DFT results

MgZnSe2 (R3m), (11-20) surface, 12.4 Å film
functional: r²SCAN
surface formation energy: 0.46 J/m^2

Pt2SSe2Te (#156)
functional: PBE+D3(BJ)
unit-cell parameter a: 3.807 Å
cell parameter along the c axis: 9.595 Å

A15 Mo3Si (Pm-3n), As substituting for Si, 1 in 8
functional: PBE
N(E) within ~0.4 eV of EF: 0.511 states/eV per atom

monoclinic copper germanium sulfide (#9), (010) surface plane, film thickness 16.7 Å
functional: PBEsol
calculated minimum direct band gap: 0.414 eV
experiment: bulk Cu2GeS3 (Cc): band gap = 1.59 eV (exciton photoluminescence)

A7 antimony, Sn_Sb, 1 in every 32 substituted
functional: LDA
remark: doubtful: it includes the strain energy of another functional's geometry
substitution energy E_sub: -0.07 eV

B1 zirconium nitride, (001) surface plane, film thickness 6.8 Å
functional: rev-vdW-DF2
vacuum work function: 2.48 eV
experiment: ZrN (Fm-3m): work function = 3.9 eV

Cs2PtC2 (cesium platinum carbide) (#164), (11-20) surface plane, film thickness 8.6 Å
functional: PBEsol
calculated band-gap energy: 0.87 eV

WMoSe4 (tungsten molybdenum selenide) (#51)
functional: r²SCAN+D3(BJ)
unit-cell parameter a: 13.04 Å
length of lattice vector b: 3.301 Å
cell parameter along the c axis: 5.719 Å

Zn3HgTeSe3 (#8)
functional: revPBE
hole conductivity effective mass (directional harmonic mean): 0.194 m_e

GaAl3As2Sb2 (#6)
functional: SCAN
remark: doubtful: it includes the strain energy of another functional's geometry
alloy formation enthalpy from the R3m parent compounds Ga2AsSb and Al2AsSb: 2.957 meV atom⁻¹

ZrFePdSi2 (I-4m2), (100) surface, 7.7 Å film
functional: PBEsol
remark: doubtful
vacuum work function: 4.42 eV

AuCuAl2O4 (gold copper aluminum oxide) (#187)
functional: HSE06
calculated width of the largest electronic gap close to EF: 2.333 eV
calculated E_gap (HOMO-LUMO): 2.333 eV

half-Heusler LiCdAs (F-43m)
functional: PBE+D3(BJ)+U
mean atomic volume: 20.1 Å3/atom

IrO2 (P42/mnm), (100) surface, 6.8 Å film
functional: PBE
average nearest-neighbour interatomic distance: 1.970 Å
distance between the top and bottom atomic planes of the slab: 6.590 Å
shortest nearest-neighbor distance: 1.966 Å

ScAu3 (P63/mmc), (0001) surface, 9.6 Å film
functional: r²SCAN
remark: doubtful
N(E) within ~0.2 eV of EF: 0.629 states/eV per atom

AgP2SbSe6 (#5), two-dimensional (2D) nanosheet, 2 layers thick
functional: PBE+D3(BJ)
VBM depth below vacuum: 5.43 eV

wurtzite GaP (P63mc)
functional: PBEsol
unit-cell parameter a: 3.831 Å
cell parameter along the c axis: 6.316 Å
experiment: GaP (P63mc): a = 3.842, c = 6.335 Å (nanostructure, synchrotron X-ray diffraction)

SnGe3 (R3m), (11-20) surface, 4.2 Å film, hydrogen-capped
functional: r²SCAN+D3(BJ)-ATM
calculated band-gap energy: 1.82 eV

2H-aluminum nitride, -1.5% biaxial strain in the (0001) plane
functional: HSE06@PBE
calculated width of the largest electronic gap close to EF: 5.718 eV
calculated E_gap (HOMO-LUMO): 5.718 eV
experiment: unstrained AlN (wurtzite, P63mc): band gap = 6.1 eV (0 K)

CdI2-type platinum dioxide, two-dimensional (2D) nanosheet, 2 layers thick
functional: r²SCAN
electron effective mass m*: 1.08 m_e

CrSiTe3 (chromium silicon telluride), two-dimensional (2D) nanosheet
functional: HSE06
remark: doubtful: the step to a band edge, which was taken from another method's bands, may not hold here
calculated width of the largest electronic gap close to EF: 1.145 eV
calculated E_gap (HOMO-LUMO): 1.145 eV

AlTaO4 (aluminum tantalate), (001)-cut slab, around 10 angstroms thick, outermost oxygen swapped out for selenium
functional: PBEsol
calculated band-gap energy: 1.16 eV

3R-molybdenum disulfide (#160)
functional: PET-MAD-S 1.6+D3(BJ) (machine-learned potential)
mean atomic volume: 17.8 Å3/atom
experiment: volume = 17.61 Å³/atom (diffraction)

ZnMgGe2O6 (#146), v_Zn^{0}, 40-atom host supercell
functional: PBEsol
average nearest-neighbor outward relaxation at the defect site: 0.081 Å
displacement d_max of the most displaced host atom: 0.125 Å

Sb2SeTe2 (#6)
functional: PET-OMat-S (machine-learned potential)
lowest optical-branch frequency at the BZ center (negative for an imaginary mode): 37.76 cm⁻¹

Ga3P2Sb (#156)
functional: PBEsol
unit-cell parameter a: 4.001 Å
cell parameter along the c axis: 9.846 Å

Si4N4SO (Cm), neutral N vacancy (site 2 of 2), 30-atom cell
functional: HSE06@PBE
calculated width of the largest electronic gap close to EF: 1.768 eV
maximum local spin moment: 0.167 μ_B

Zn3SeTe2 (P3m1)
functional: PET-OMAD-S (machine-learned potential)
formation enthalpy: -0.47 eV atom⁻¹

Y2CSe (R-3m)
functional: PBEsol
mean atomic volume: 19.4 Å3/atom

WSSe (#156)
functional: LDA
calculated width of the largest electronic gap close to EF: 0.317 eV
calculated E_gap (HOMO-LUMO): 0.317 eV
experiment: WSSe (P3m1): optical gap = 1.89 eV (film, 1 layer, 4 K, reflectance contrast and photoluminescence)

BaSrSi4 (I-4m2), neutral Si vacancy (site 1 of 2), 30-atom cell
functional: vdW-DF2
N(E) within ~0.4 eV of EF: 0.344 states/eV per atom

Ge2PbC3 (P3m1), neutral Cu interstitial, 24-atom cell, from the pure elements
functional: r²SCAN
E_f: 3.68 eV